DFT results

formula & symmetry & case & theory & remark & highest zone-center phonon [cm⁻¹] & expt. \\
\hline
Ni$_2$B (nickel boride) & P6$_3$/mmc, no. 194 & on the lattice of Pt2B & r2SCAN & without LO-TO splitting & 443 & - \\
Ti-Al compound TiAl & P$\bar{6}$m2, no. 187 & - & r2SCAN & without LO-TO splitting & 353 & - \\
TiHfPtSe6 & P312 & - & vdW-DF2 & without LO-TO splitting & 208 & - \\
Nb-Ir-Pt compound Nb$_3$IrPt$_2$ & P4/mmm, no. 123 & - & PET-OMat-S (machine-learned potential) & without LO-TO splitting & 218 & - \\
Hf$_3$Se$_4$Te$_2$ & C2/m, no. 12 & -4.5% biaxial strain in the (100) plane, other dimensions held & r2SCAN+D3(BJ) & without LO-TO splitting & 229 & - \\
Zr2TiS3H3Cl3 & Cm & - & HSE06+D3(BJ) & without LO-TO splitting & 1492 & - \\
Ga$_2$Al$_2$P$_3$Sb & R3m, no. 160 & +6.75% shear strain between [0001] and [1-100] & r2SCAN & without LO-TO splitting & 445 & - \\
Ba2N2Br & C2/c & - & HSE06 & without LO-TO splitting & 1335 & - \\
NbPt & P2/m & - & PBEsol & without LO-TO splitting & 238 & - \\
spinel ZnGa$_2$O$_4$ & - & +3% uniaxial strain along [110], other dimensions held & r2SCAN & without LO-TO splitting & 682 & unstrained ZnGa2O4 (Fd-3m): highest zone-centre phonon = 706 cm⁻¹ (powder, Raman) \\
InCl (indium chloride) & Cmcm, no. 63 & +1.5% biaxial strain in the (001) plane, other dimensions held & PBEsol & without LO-TO splitting & 127 & - \\
CsSnCO$_3$F & P$\bar{6}$m2, no. 187 & - & r2SCAN & without LO-TO splitting & 1427 & - \\